Within BEEF-vdW, TaPt2Ni (I4/mmm) is found to have a cell volume per atom of 14.9 Å³ per atom.
Ta3Fe (Cmcm) was studied in DFT-PBEsol, where its cell volume per atom equals 15.7 Å³ per atom.
LaYFe2C4 (P1) (1 + 1 superlattice) was studied in SevenNet-0 (machine-learned potential), where its cell volume per atom equals 13.1 Å³ per atom.
Within MACE-MPA-0+D3(BJ) (machine-learned potential), CuHg2BSe4 (I-4) is found to have a cell volume per atom of 22.5 Å³ per atom.
TaWS4 (R3m) (2 + 2 superlattice) was studied in r2SCAN+D3(BJ), where its cell volume per atom equals 18.6 Å³ per atom.
CsAg2I2Br (Cmcm) was studied in DFT-PBEsol, where its cell volume per atom equals 37.3 Å³ per atom.
ordered In2Se0.5S0.5 (R3m) (1 + 1 superlattice) was studied in DFT-PBEsol, where its cell volume per atom equals 25.2 Å³ per atom.
Within DFT-r2SCAN, Y4O (C2/c) is found to have a cell volume per atom of 29.0 Å³ per atom.
Within PET-OMat-S (machine-learned potential), oP10-chromium tetraboride is found to have a cell volume per atom of 7.4 Å³ per atom. As measured, CrB4 (Immm) has a volume of 7.48 Å³/atom (293 K, diffraction).
Within DFT-PBEsol, IrAl5 (P4/mmm) is found to have a cell volume per atom of 15.5 Å³ per atom.
Within DFT-PBEsol, elemental manganese (P6/mmm) is found to have a cell volume per atom of 10.4 Å³ per atom. Experimentally, Mn (I-43m) has a volume of 12.21 Å³/atom (298 K, diffraction).
NbMoRu2Co2 (P-6m2) (1 + 1 superlattice) was studied in DFT-PBEsol, where its cell volume per atom equals 13.1 Å³ per atom.
Within r2SCAN+D3(BJ), germanium(IV) selenide (P42/nmc) is found to have a cell volume per atom of 25.6 Å³ per atom.
Within EAM (force field), W3Au (Pm-3n) is found to have a cell volume per atom of 17.1 Å³ per atom.
Within SevenNet-0 (machine-learned potential), Eu2Li2Te2HF (P-4m2) (1 + 1 superlattice) is found to have a cell volume per atom of 21.2 Å³ per atom.
Within DFT-PBEsol, NbCrB3 (Amm2) (1 + 1 superlattice) is found to have a cell volume per atom of 8.9 Å³ per atom.